First-principles data

Measurements on unstrained Ag3AsS3 (R3c) find a smallest direct gap of 2.17 eV (optical absorption). Within DFT-r2SCAN, proustite (Ag3AsS3) (biaxial ε∥ = -3.6%, (0001) plane) is found to have a calculated smallest direct gap of 1.510 eV.
CsNaSe in F-43m was studied in SCAN, where its lowest optical phonon at the zone centre (negative if imaginary) equals 79.45 cm⁻¹.
In the lab, Ge (Fd-3m) shows a shear modulus of 54.5 GPa (isotropic aggregate from single-crystal elastic data) and a Young's modulus of 141 GPa (single crystal). Within DFT-PBE, hexagonal-diamond Ge is found to have a shear modulus (Hill average) of 43.37 GPa, a Young's modulus (Hill average) of 104.9 GPa, an elastic constant C11 of 123.1 GPa, an elastic constant C12 of 29.74 GPa, an elastic constant C13 of 23.90 GPa and an elastic constant C33 of 141.9 GPa.
Within DFT-PBEsol, CoPtNi2Si4 in Pm (biaxial ε∥ = -1%, (001) plane) is found to have a volume of 12.3 Å³ per atom.
Within MACE-MPA-0 (machine-learned potential), SrBaTi2O6 in Amm2 is found to have a volume of 12.9 Å³ per atom.
Within DFT-PBEsol, MgZnPI in P3m1 (+1.6% equibiaxial strain in (0001), other strain components zero) is found to have a mean distance to the nearest neighbour of 2.460 Å, a shortest distance from Zn to its first shell of neighbours of 2.227 Å and a longest distance from Zn to its first shell of neighbours of 2.227 Å.
Within rigid-ion Morse (force field), MgZnSi2O6 in Cm (+1% uniaxial strain along [010]) is found to have a volume of 10.1 Å³ per atom.
Within DFT-PBE, KNbO3 in P4mm (biaxial ε∥ = -0.8%, (001) plane) is found to have an energy relative to the unstrained cell of 1.382 meV/atom and a mean in-plane stress, positive in tension of -1.958 GPa.
Within GFN1-xTB (tight binding), Mo4S3Se5 in P3m1 (remark: doubtful: it relaxed to a cell whose proportions differ from the given one's by over 8%) is found to have a volume of 19.4 Å³ per atom.
Within DFT-PBE, LiNbO3-type ZnGeO3 (biaxial ε∥ = -1%, (10-10) plane) is found to have a volume of 9.8 Å³ per atom.
Within HSE06@PBE, Ba3ZrHf2O9 in P-3m1 is found to have a calculated smallest direct gap of 5.425 eV.
Within DFT-PBE, Ni2MnFe in P4/mmm is found to have a density of states within about 0.2 eV of the Fermi level of 0.756 states/eV per atom, a mean Fermi velocity of 3.437 10⁵ m/s, a spin polarisation near the Fermi level of -41.63 % and a largest spin moment on one atom of 3.380 μB.
InGaAl4As6 in C222 was studied in r²SCAN+D4, where its hole mass (harmonic mean over directions) equals 0.237 m_e.
Within SevenNet-0 (machine-learned potential), fluorite-type PtGa2 in Fm-3m is found to have a lowest optical phonon at the zone centre (negative if imaginary) of 130.9 cm⁻¹.
Within DFT-r2SCAN, Zr3Ag in Pm-3m (remark: without LO-TO splitting) is found to have a top optical phonon of 190 cm⁻¹.
Li2OsFeN6 in R-3 (P = 4 GPa) was studied in optB86b-vdW, where its net moment equals 0.02 μB per atom.
Within MACE-MPA-0 (machine-learned potential), MgZn5O6 in Cm (biaxial ε∥ = +0.8%, (001) plane) is found to have an energy relative to the unstrained cell of 1.025 meV/atom and a mean in-plane stress, positive in tension of 1.639 GPa.
Within DFT-r2SCAN, Sr2FeO3F in P4/nmm is found to have a largest spin moment on one atom of 3.935 μB.
Ge2Sc2Te5 in Cm was studied in DFT-PBE, where its hole mass (harmonic mean over directions) equals 0.269 m_e.
As measured, NiGa (Pm-3m) has a melting point of 1493 K (β, congruent). Within DFT-r2SCAN, B2 NiGa in Pm-3m is found to have a melting point of 1285 K.
Within GFN1-xTB (tight binding), WMo4S10 in Cm is found to have a bulk modulus of 54 GPa.
Sn2CGe in R3m was studied in DFT (LDA), where its density of states within about 0.2 eV of the Fermi level equals 0.168 states/eV per atom and its mean Fermi velocity equals 4.474 10⁵ m/s.
As measured, Na2MgC2O6 (R-3) has a volume of 10.54 Å³/atom (diffraction). Within PET-MAD-S 1.6 (machine-learned potential), Na2MgC2O6 in R-3 is found to have a volume of 10.3 Å³ per atom.
Within DFT-HSE06, Sr2PbTiO6 in P4/mmm is found to have a calculated smallest direct gap of 2.421 eV.